{"compound": "TiPt", "space_group": "Cmcm", "method": "PBE", "energy of formation [eV/atom]": -0.91}
{"compound": "Mo2MnB2", "space_group": "P4/mbm, No. 127", "method": "r²SCAN", "energy of formation [eV/atom]": -0.50}
{"compound": "HgBe3CrCl8", "space_group": "C2", "method": "r2SCAN+U", "energy of formation [eV/atom]": -1.39}
{"compound": "BaNiTiSeS2", "space_group": "Cmcm, No. 63", "method": "r²SCAN", "energy of formation [eV/atom]": -1.50}
{"compound": "Li5CuSe3", "space_group": "Imm2, No. 44", "method": "r2SCANh", "energy of formation [eV/atom]": -1.24}
{"compound": "cotunnite (lead dichloride)", "method": "HSEsol", "energy of formation [eV/atom]": -1.24, "observed": "formation enthalpy -359.5 kJ/mol (at 298 K)"}
{"compound": "TbPtIn", "space_group": "P-62m, No. 189", "method": "PBE", "energy of formation [eV/atom]": -0.99}
{"compound": "Co2ZnAl4", "space_group": "C2/m, No. 12", "method": "r²SCAN", "energy of formation [eV/atom]": -0.33}
{"compound": "HgPaO2(PO4)", "space_group": "P4/nmm, No. 129", "system": "nonmagnetic calculation", "method": "r²SCAN", "energy of formation [eV/atom]": -2.53}
{"compound": "MgWO4", "space_group": "F-43m", "method": "r²SCAN", "energy of formation [eV/atom]": -2.55, "observed": "MgWO4 (P2/c): formation enthalpy -345.2 kcal/mol, or -2.495 eV/atom (298 K)"}
{"compound": "K2Sb2Si5O16", "space_group": "P1, No. 1", "method": "r²SCAN", "energy of formation [eV/atom]": -2.29}
{"compound": "KLaGeSe4", "space_group": "P21, No. 4", "method": "r²SCAN", "energy of formation [eV/atom]": -1.39}
{"compound": "Li2V5F12", "space_group": "R-3", "method": "PBE", "energy of formation [eV/atom]": -2.54}
{"compound": "EuRh2Be2", "space_group": "I4/mmm, No. 139", "method": "r²SCAN", "energy of formation [eV/atom]": -0.52}
{"compound": "BaV3S6Cl2", "space_group": "P321", "method": "r2SCAN+rVV10", "energy of formation [eV/atom]": -1.46}
{"compound": "HfRhSn", "space_group": "P-62m, No. 189", "method": "r²SCAN", "energy of formation [eV/atom]": -0.76}
{"compound": "zinc(II) iodide (ZnI2)", "space_group": "P63mc, No. 186", "method": "r2SCAN+D4", "energy of formation [eV/atom]": -0.54, "observed": "ZnI2 (I41/acd): formation enthalpy -49.72 kcal/mol (298 K)"}
{"compound": "tribarium tungstate (Ba3WO6)", "space_group": "I4/m, No. 87", "method": "HSE06", "energy of formation [eV/atom]": -2.69}
{"compound": "K6NiCrS6", "space_group": "Cm, No. 8", "method": "r²SCAN", "energy of formation [eV/atom]": -1.16}
{"compound": "CsEuGeS4", "space_group": "P21", "method": "r2SCAN+rVV10", "energy of formation [eV/atom]": -1.35}
{"compound": "Zr2Pt", "space_group": "Fd-3m, No. 227", "method": "r²SCAN", "energy of formation [eV/atom]": -0.79}
{"compound": "NaScSe2", "space_group": "R-3m, No. 166", "method": "HSEsol", "energy of formation [eV/atom]": -1.81}
{"compound": "Pb2TiReO6", "space_group": "Pmm2, No. 25", "method": "r2SCAN+U", "energy of formation [eV/atom]": -2.01}
{"compound": "CoSeO3·H2O", "space_group": "P21, No. 4", "method": "r2SCAN+U", "energy of formation [eV/atom]": -1.11}
{"compound": "cesium thioantimonate(V) (Cs3SbS4)", "space_group": "R3c, No. 161", "method": "r²SCAN", "energy of formation [eV/atom]": -1.09}
{"compound": "CsSn2IrS6", "space_group": "C2/m, No. 12", "method": "PBE", "energy of formation [eV/atom]": -0.69}
{"compound": "Li2PbO2", "space_group": "C2/c, No. 15", "method": "r²SCAN", "energy of formation [eV/atom]": -1.63}
{"compound": "MgHgF4", "space_group": "Cmmm, No. 65", "method": "r²SCAN", "energy of formation [eV/atom]": -2.65}
{"compound": "strontium zinc oxysulfide (SrZnOS)", "space_group": "P63mc, No. 186", "method": "r2SCAN+rVV10", "energy of formation [eV/atom]": -2.08}
{"compound": "CsNi2Te2", "space_group": "I4/mmm, No. 139", "method": "PBE", "energy of formation [eV/atom]": -0.39}
{"compound": "Ti2W3SiC4", "space_group": "P-6m2, No. 187", "method": "PBE", "energy of formation [eV/atom]": -0.40}
{"compound": "Ta3Fe2Si3", "space_group": "P63/mcm", "method": "PBE", "energy of formation [eV/atom]": -0.45}